Simulation summary

[PET-OMAD-S (machine-learned potential)] ZrTaSi2 (Pmc21) (remark: without LO-TO splitting): ω_max(Γ) = 430 cm⁻¹
[hybrid DFT (HSE06)] MgGeO3 (R32), biaxial ε∥ = +2.4%, (0001) plane: calculated min. direct gap = 4.507 eV; vs measured: unstrained MgGeO3 (Pbca): optical gap = 5.68 eV (polycrystal, 295 K, diffuse reflectance)